Benchmark for gurimite (Ba3V2O8)

Static dielectric constant: lab: 11.3 (polycrystal, microwave dielectric measurement); 11 (ceramic, microwave frequency, sintered at 1600 C); 13 (ceramic, at microwave frequency) | calculated: r2SCAN meta-GGA 19.4; r2SCANh 18.6
Volume: lab: 15.70 Å³/atom (diffraction) | calculated: r2SCAN+D3(BJ)-ATM+SOC 15.73 Å³/atom; DFT (PBEsol) 15.46 Å³/atom; vdW-DF-cx 15.56 Å³/atom; MS2 15.81 Å³/atom; r2SCAN+D3 15.69 Å³/atom; DFT (PBE) 16.3 Å³/atom; OFR2 15.49 Å³/atom; HSE06 hybrid DFT 15.91 Å³/atom; r2SCANh 15.8 Å³/atom; PET-OMAD-S+D3(BJ) (machine-learned potential) 15.12 Å³/atom; B3LYP 16.51 Å³/atom; BLYP 17.01 Å³/atom; PET-MAD-S 1.6 (machine-learned potential) 15.85 Å³/atom; DFT-LDA 14.88 Å³/atom
Density: lab: 5.14 g/cm³ (hexagonal, 298 K) | calculated: r2SCAN+rVV10 5.25 g/cm³; DFT (PBEsol) 5.254 g/cm³; DFT (PBE) 5.03 g/cm³; r2SCANh 5.19 g/cm³; r2SCAN+U 5.16 g/cm³; HSE06 hybrid DFT 5.151 g/cm³; r2SCAN meta-GGA 5.16 g/cm³
Band gap: lab: 3.57 eV (powder, UV-vis diffuse reflectance); 4.0 eV (optical gap, rhombohedral, fundamental absorption boundary, optical absorption); 3.8 eV (powder, diffuse reflectance) | calculated: HSE06 hybrid DFT 5.39 eV; BLYP 3.62 eV; LAK, on the r2SCAN structure 4.34 eV; DFT-LDA 3.71 eV; DFT (PBE) 3.70 eV; DD-r2SCANH with spin-orbit coupling, on the r2SCAN structure 6.65 eV; PBE0 6.16 eV; rVV10 3.61 eV; vdW-DF3-opt2 3.72 eV; mBJ, on the r2SCAN structure 4.42 eV; optB88-vdW 3.70 eV; DFT (PBEsol) 3.73 eV; r2SCANh 5.15 eV; GW (G0W0 from r2SCAN) 6.15 eV
Lattice constant c: lab: 21.287 Å (diffraction); 21.289 Å (powder X-ray diffraction) | calculated: HSE06 hybrid DFT 21.25 Å; optB88-vdW 21.37 Å; PBE+D3 21.29 Å; MS2 21.31 Å; PBE0 21.25 Å; DFT (PBEsol) 21.16 Å; revPBE+D3 21.33 Å; DFT (PBE) 21.41 Å; revTPSS 21.36 Å; RPBE 21.67 Å; r2SCAN meta-GGA 21.34 Å; DFT-LDA 20.98 Å; vdW-DF2 21.73 Å; HSE06+D3 21.09 Å
Lattice constant a: lab: 5.781 Å (powder X-ray diffraction); 5.762 Å (Sr3(PO4)2 type, single crystal, X-ray diffraction); 5.78 Å (single crystal, 298 K); 5.773 Å (diffraction) | calculated: DFT-LDA 5.652 Å; DFT (PBE) 5.855 Å; BEEF-vdW 5.89 Å; HSE06 hybrid DFT 5.806 Å; r2SCAN meta-GGA 5.79 Å; revTPSS 5.778 Å; rev-vdW-DF2 5.776 Å; RPBE 5.96 Å; PBE0 5.801 Å; vdW-DF3-opt2 5.761 Å; DFT (PBEsol) 5.736 Å; optB88-vdW 5.793 Å; optB86b-vdW 5.765 Å; PBE+U 5.862 Å